{"compound": "Mg₃Cd₃Zn₂O₈", "space_group": "#25", "system": "+3% (001) biaxial strain, out-of-plane dimension fixed", "method": "LAK", "calculated Eg^dir [eV]": 1.658}
{"compound": "SrZn2As2", "space_group": "P-3m1", "experimental value": "a = 4.223, c = 7.268 Å (powder X-ray diffraction)", "method": "DFT (PBEsol)", "density [g/cm^3]": 5.597, "average nearest-neighbor distance [angstrom]": 2.639, "unit-cell edge length a [angstrom]": 4.186, "lattice parameter c [angstrom]": 7.200, "average distance from the Zn site to its 4 nearest neighbors [angstrom]": 2.537}
{"compound": "K₂CdF₂Br₂", "space_group": "#123", "system": "at the lattice parameters of K₂CdF₂I₂", "method": "DFT (LDA)", "hole conductivity effective mass (directional harmonic mean) [m_e]": 1.066}
{"compound": "Fe3Ni2", "space_group": "C2/m", "system": "-1.5% uniaxial strain along [001]", "experimental value": "unstrained Fe0.6Ni0.4 (alloy, Fm-3m): saturation moment per atom 1.78 μB (magnetisation)", "method": "DFT (PBE)", "total magnetic moment per atom [μB/atom]": 1.80}
{"compound": "cubic vanadium monocarbide", "method": "PW91", "density of states N(E) averaged over approximately EF ± 0.2 eV [states/eV per atom]": 0.571, "mean Fermi velocity ⟨vF⟩ [10⁵ m/s]": 4.624}
{"compound": "CdSrCuO₃", "space_group": "#44", "method": "PBE+rVV10L", "density of states N(E) averaged over approximately EF ± 0.2 eV [states/eV per atom]": 0.122}
{"compound": "Mg₂LuCo₉", "space_group": "#194", "method": "DFT (PBE)", "mean atomic volume [Å3/atom]": 13.3}
{"compound": "2H-AgInO2", "space_group": "P63/mmc", "system": "-3% biaxial strain in the (0001) plane, other dimensions held", "method": "DFT (PBE)", "average nearest-neighbor distance [angstrom]": 2.098, "min. O–1NN distance [angstrom]": 2.073, "maximum first-shell bond length around oxygen [angstrom]": 2.174}
{"compound": "CuAlTe2", "space_group": "P3m1", "method": "AM05", "remark": "without LO-TO splitting", "highest optical phonon frequency at Γ [1/cm]": 357}
{"compound": "h-boron nitride", "system": "at p = 3 GPa", "experimental value": "BN (hexagonal layered, P63/mmc): smallest direct gap 6.36 eV (film, 300 K, photocurrent excitation spectroscopy)", "method": "LDA (VWN)", "calculated Eg^dir [eV]": 3.115}
{"compound": "AlSc₄N₅", "space_group": "#166", "system": "under biaxial strain of -1% in the (0001) plane", "method": "DFT (r2SCAN)", "mean atomic volume [Å3/atom]": 10.6}
{"compound": "Hf4Zr3Sn", "space_group": "Pmm2", "system": "-0.5% uniaxial strain along [010]", "method": "DFT (PBE)", "mean atomic volume [Å3/atom]": 22.7}
{"compound": "PtCoAl₂", "space_group": "#123", "method": "DFT (PBE)", "density of states N(E) averaged over approximately EF ± 0.2 eV [states/eV per atom]": 0.332, "mean Fermi velocity ⟨vF⟩ [10⁵ m/s]": 6.674, "spin polarization near the Fermi level [%]": 22.70, "maximum site-projected spin moment [Bohr magnetons]": 0.781}
{"compound": "SiGe", "space_group": "#186", "method": "PET-OMat-S (machine-learned potential)", "lowest Γ-point phonon frequency excluding acoustic modes (imaginary reported as negative) [1/cm]": 53.96}
{"compound": "InGaS₂", "system": "free-standing 2D crystal, uniaxial strain εxx = +0.5%, x ∥ shortest lattice vector", "method": "DFT (PBE)", "E_vac − E_CBM [eV]": 4.46}
{"compound": "MgCdSn₂O₆", "space_group": "#146", "method": "DFT (LDA)", "remark": "doubtful: it includes the strain energy of another functional's geometry", "ΔEf [eV per atom]": -2.08}
{"compound": "GeSi₂O₆", "space_group": "#5", "system": "[100], [010] shear strain component = +4.5%", "method": "rigid-ion Morse (force field)", "ΔE vs. the undeformed cell [meV atom⁻¹]": 3.073, "shear stress σs [GPa]": 1.589}
{"compound": "cubic lead hafnate", "space_group": "#221", "experimental value": "PbHfO3 (Pbam): volume 14.12 Å³/atom (diffraction)", "method": "PW91", "mean atomic volume [Å3/atom]": 14.4}
{"compound": "InGa₂As₃", "space_group": "#186", "method": "DFT (PBE)", "mean atomic volume [Å3/atom]": 25.7}
{"compound": "Sn₄S₃Se", "space_group": "#44", "system": "-1% strain applied along the [100] axis", "method": "DFT (LDA)", "mean atomic volume [Å3/atom]": 23.1}
{"compound": "W₃MoSe₈", "space_group": "#25", "system": "+3.6% strain along [010], no Poisson relaxation", "method": "DFT (PBE)", "remark": "doubtful", "me* [m_e]": 0.77}
{"compound": "In2SbF", "system": "sheet", "method": "hybrid DFT (HSE06)", "calculated Eg^dir [eV]": 1.415}
{"compound": "In₈PAs₇", "space_group": "#6", "method": "PET-OMAD-S (machine-learned potential)", "Voigt–Reuss–Hill shear modulus [GPa]": 26.49, "aggregate Young's modulus Y (VRH) [GPa]": 68.52, "Poisson's ratio (Hill)": 0.293, "HV (empirical estimate) [GPa]": 4.000, "longitudinal acoustic velocity (polycrystalline average) [km/s]": 4.064, "aggregate shear-wave velocity VS [km/s]": 2.198}
{"compound": "CuPTe₂", "space_group": "#160", "system": "at p = 4 GPa", "method": "WC", "remark": "doubtful: it relaxed to a cell whose proportions differ from the given one's by over 8%", "density of states N(E) averaged over approximately EF ± 0.2 eV [states/eV per atom]": 0.492, "mean Fermi velocity ⟨vF⟩ [10⁵ m/s]": 7.699}
{"compound": "FeZn13", "space_group": "C2/m", "system": "+0.8% biaxial strain in the (001) plane", "experimental value": "FeZn13 (C2/m): a = 10.862, b = 7.608, c = 5.061 Å (X-ray diffraction, on the paper's own axes); unstrained FeZn13 (monoclinic, C2/m): density 7.18 g/cm³", "method": "DFT (PBEsol)", "unit-cell edge length a [angstrom]": 10.66, "unit-cell edge length b [angstrom]": 7.490, "lattice parameter c [angstrom]": 4.953, "density [g/cm^3]": 7.750, "average nearest-neighbor distance [angstrom]": 2.521, "min. Zn–1NN distance [angstrom]": 2.477}
{"compound": "PtZnAl₄", "space_group": "#97", "system": "+1.6% strain applied along the [001] axis", "method": "DFT (LDA)", "average strain perpendicular to the loading direction [%]": -0.466}
{"compound": "BAl₂As₂Sb", "space_group": "#8", "method": "LAK", "me* [m_e]": 0.27}
{"compound": "GaB2N2P", "space_group": "P3m1", "method": "DFT (LDA)", "mean atomic volume [Å3/atom]": 9.5}
{"compound": "GaVC₂", "space_group": "#186", "method": "rSCAN", "remark": "doubtful: it includes the strain energy of another functional's geometry", "ΔEf [eV per atom]": 0.28}
{"compound": "ThB6", "space_group": "Pm-3m", "experimental value": "volume 9.94 Å³/atom (diffraction)", "method": "r²SCAN+SOC", "mean atomic volume [Å3/atom]": 9.9}
{"compound": "SnO2", "system": "sheet", "method": "HSE06@PBE", "ionisation energy [eV]": 9.70}
{"compound": "monoclinic hafnium dioxide", "space_group": "#14", "experimental value": "volume 11.53 Å³/atom (diffraction)", "method": "SevenNet-0 (machine-learned potential)", "mean atomic volume [Å3/atom]": 11.6}